Calculations on CaNiO2 [R-3m, no. 166] with MACE-MPA-0 (machine-learned potential) yield a V/N of 11.5 Å³/atom.
Calculations on lead metagermanate [Cm, no. 8] (uniaxial strain ε = +1% along [100]) with PET-OMAD-S (machine-learned potential) yield a V/N of 15.3 Å³/atom. Experimentally, unstrained PbGeO3 (R-3) has a volume of 17.08 Å³/atom (293 K, diffraction).
With SevenNet-l3i5 (machine-learned potential), we obtain for K2Zn6O7 [P42/mnm, no. 136] (+0.75% (100) biaxial strain) a V/N of 13.8 Å³/atom. Experimentally, unstrained K2Zn6O7 (P42nm) has a volume of 13.20 Å³/atom (diffraction).
Calculations on cubic calcium stannate with r²SCAN yield a V/N of 13.0 Å³/atom. Measurements on it find a volume of 10.97 Å³/atom (diffraction).